L12 CrPt3: calculated and measured properties

### Lattice constant a
| source | value | notes |
|---|---|---|
| GGA-PBE | 3.914 Å | calculated |
| vdW-DF3-opt2 | 3.889 Å | calculated |
| LDA | 3.833 Å | calculated |
| GGA-PBEsol | 3.86 Å | calculated |
| vdW-DF2 | 4.055 Å | calculated |
| PBE0 | 3.91 Å | calculated |
| HSE | 3.907 Å | calculated |
| revTPSS | 3.865 Å | calculated |
| r²SCAN | 3.896 Å | calculated |
| vdW-DF-cx | 3.873 Å | calculated |
| r2SCAN+D3 | 3.877 Å | calculated |
| OFR2 | 3.873 Å | calculated |
| revPBE | 3.933 Å | calculated |
| rev-vdW-DF2 | 3.893 Å | calculated |
| expt. | 3.874 Å | quoted Cr-Cr distance along the cube edge |

### Volume
| source | value | notes |
|---|---|---|
| HSE | 14.79 Å³/atom | calculated |
| GGA-PBEsol | 14.38 Å³/atom | calculated |
| rSCAN | 14.84 Å³/atom | calculated |
| rVV10 | 15.39 Å³/atom | calculated |
| BLYP | 15.87 Å³/atom | calculated |
| rev-vdW-DF2 | 14.72 Å³/atom | calculated |
| PBE0 | 14.94 Å³/atom | calculated |
| r2SCAN+D3 | 14.57 Å³/atom | calculated |
| SCAN | 14.41 Å³/atom | calculated |
| r²SCAN | 14.79 Å³/atom | calculated |
| r2SCANh | 14.78 Å³/atom | calculated |
| GGA-PBE | 14.99 Å³/atom | calculated |
| MS-B86bl | 14.45 Å³/atom | calculated |
| LDA | 14.08 Å³/atom | calculated |
| expt. | 14.52 Å³/atom | diffraction |

### Net moment
| source | value | notes |
|---|---|---|
| rVV10 | 0.663 μB/atom | calculated |
| r2SCAN+rVV10 | 0.73 μB/atom | calculated |
| rSCAN | 0.75 μB/atom | calculated |
| LDA | 0.647 μB/atom | calculated |
| GGA-PBE | 0.67 μB/atom | calculated |
| GGA-PBEsol | 0.662 μB/atom | calculated |
| r²SCAN | 0.752 μB/atom | calculated |
| optB86b-vdW | 0.675 μB/atom | calculated |
| BEEF-vdW | 0.692 μB/atom | calculated |
| HSE | 0.659 μB/atom | calculated |
| r2SCAN+D3 | 0.733 μB/atom | calculated |
| RPBE | 0.68 μB/atom | calculated |
| MVS | 0.794 μB/atom | calculated |
| rMGGAC | 0.797 μB/atom | calculated |
| expt. | 0.545 μB | saturation moment per atom, Cu3Au type, 0 K, ordered state |